DFT results

Crystal	Symmetry	System	Theory	Remark	Result	measured
Ag6NiRh2Au3	Cmmm	-	r²SCAN	-	formation energy 0.14 eV per atom	-
SrLaAuGe	F-43m, no. 216	Sb-for-Ge substitution (Sb_Ge), 1 in 8	PBEsol	-	substitution energy -0.62 eV	-
Cu3NiTe2Se2	Cmm2, no. 35	-	MACE-MPA-0 (machine-learned potential)	-	transverse speed of sound in a polycrystal 1.094 km/s; elastic Debye temperature 127.7 K	-
Ba2CaMoO6	C2/m, no. 12	F-for-O substitution (F_O) (4-fold site), 1 in 18	r²SCAN	-	substitution energy -0.93 eV	-
Hf4CoAg	P4/mmm, no. 123	(101) facet, 9.1 Å film	HSE06	doubtful: it includes the strain energy of another functional's geometry	surface energy 2.35 J/m²	-
ScRh6Ga5	C2/m, no. 12	Ge-for-Ga substitution (Ge_Ga) (site 3 of 3), 1 in 15	r²SCAN	-	substitution energy 1.00 eV	-
MgCdZn2O4	Pmm2, no. 25	Hg-for-Zn substitution (Hg_Zn), 1 in 8	PBEsol	-	substitution energy 2.51 eV	-
Sn5S8Se2	C2/m, no. 12	two-dimensional structure, 2 layers	HSE06+D3(BJ)	-	calculated band gap 1.75 eV	bulk SnS1.6Se0.4 (alloy, P-3m1): band gap = 1.9 eV (300 K, piezoreflectance)
aluminum chloride	R-3, no. 148	two-dimensional structure, 4 layers	rVV10	-	ionization energy 7.99 eV	-
Pd2AgCu5	I4/mmm, no. 139	Ga-for-Cu substitution (Ga_Cu) (next to 2 Ag, 6 Cu and 4 Pd), 1 in 20	r²SCAN	-	lattice constant a 5.408 Å; lattice constant c 7.221 Å; mean distance from the doped site to its 12 nearest neighbours 2.669 Å; change in volume per atom 0.636 %	-
Ca2PbI6	P-31m, no. 162	neutral Ca vacancy (V_Ca), 27-atom cell, from the pure elements	MACE-MPA-0+D3(BJ) (machine-learned potential)	-	formation energy 6.17 eV	-
IrCoGe2	Fm-3m, no. 225	Si-for-Ge substitution (Si_Ge), 1 in 16	PBEsol	-	net spin moment of the cell 11.85 μB; largest spin moment on one atom 1.150 μB	-